Simulation summary

Al2AgAu2Mg [P-3m1]
functional: OFR2
N(E) within ~0.2 eV of EF: 0.227 states/eV per atom

L12 FeNi3, (001) in-plane biaxial strain of +1.2%
functional: GGA-PBEsol
atomic volume: 11 Å³/atom
experiment: unstrained FeNi3 (Pm-3m): volume = 11.14 Å³/atom (diffraction)

HfNaKF6 [P312]
functional: r²SCAN+SOC
atomic volume: 17 Å³/atom

CuRhW2 [I4/mmm]
functional: MACE-MPA-0 (machine-learned potential)
remark: without LO-TO splitting
highest-frequency Γ mode without LO–TO splitting: 208 cm^-1

AlBP2 [Pmn21], uniaxial [100] strain of +2.25%
functional: r²SCAN
atomic volume: 16 Å³/atom

AlCu2Ni [F-43m]
functional: HSE
C44: 109.1 GPa
ν (Hill average): 0.374

post-aragonite SrCO3 [Pmmn]
functional: MS-PBEl
heat of formation: -2.1 eV/atom
experiment: SrCO3 (Pnma): formation enthalpy = -1220.1 kJ/mol (298 K)

ordered Mg0.75Zn0.25O [Pmm2], (001) in-plane biaxial strain of -1.5%
functional: PET-OMat-S (machine-learned potential)
strain energy per atom: 2.856 meV atom⁻¹
mean in-plane stress σ∥ (positive = tensile): -2.695 GPa

NiPdGe2Si2 [R-3m]
functional: RPA@r²SCAN
heat of formation: -0.1 eV/atom

Rb2AuCuTe2 [C2/m]
functional: GGA-PBEsol
heat of formation: -0.6 eV/atom

LaRu2Si2B [P4/mmm], on the lattice of LaRu2Al2B
functional: SCAN
N(E) within ~0.2 eV of EF: 0.398 states/eV per atom

CaLiRbSe2 [I-4m2]
functional: DD-r²SCANH
calculated band gap: 4.5 eV

lanthanum aluminum germanide [P-6m2]
functional: GGA-PBEsol
remark: without LO-TO splitting
highest-frequency Γ mode without LO–TO splitting: 347 cm^-1
experiment: LaAlGe (body-centred tetragonal, I41md): highest zone-centre phonon = 353 cm⁻¹ (single crystal, 300 K, polarised Raman)

VZrPtS6 [P3m1]
functional: HSE06+D3(BJ)
C44: 3.23 GPa
largest single-site spin moment (m_max): 1.183 Bohr magnetons

AuSrSi [P-6m2]
functional: r²SCAN
intrinsic resistivity at 300 K: 22 μΩ·cm

TiSn3S3Se5 [P3m1], +1.6% uniaxial strain along [1-100]
functional: rVV10
strain energy per atom: 1.348 meV atom⁻¹
applied uniaxial stress (σ > 0 for tension): 1.316 GPa

PtS2 [Fd-3m]
functional: r²SCAN
Hill-averaged shear modulus GH: 30.44 GPa
Hill-averaged Young's modulus: 78.10 GPa
C11: 86.32 GPa
C12: 46.82 GPa
C44: 40.67 GPa

zincblende indium bismuthide
functional: r²SCAN
max. Γ phonon freq. (computed cell): 141.6 cm^-1

B4P3Sb [Amm2], +1.5% uniaxial strain along [001], other dimensions held
functional: HSE
calculated Eg (direct): 1.293 eV

ordered In0.25Ga0.75N [R3m]
functional: TPSS
remark: doubtful: it includes the strain energy of another functional's geometry
heat of formation: -0.3 eV/atom

CdMg2TeSe2 [Cc]
functional: PBEsol+D3
remark: doubtful: it includes the strain energy of another functional's geometry
heat of formation: -0.9 eV/atom

PdIr [R-3m]
functional: PBEsol+DMFT
largest persistent d-electron local moment in the paramagnet: 0.047 Bohr magnetons
maximum instantaneous local moment of a d shell: 0.776 Bohr magnetons
mass enhancement factor: 1.035

chalcopyrite magnesium germanium phosphide
functional: MACE-MPA-0 (machine-learned potential)
atomic volume: 22 Å³/atom

Ti6CSb [R-3]
functional: TM
N(E) within ~0.2 eV of EF: 0.745 states/eV per atom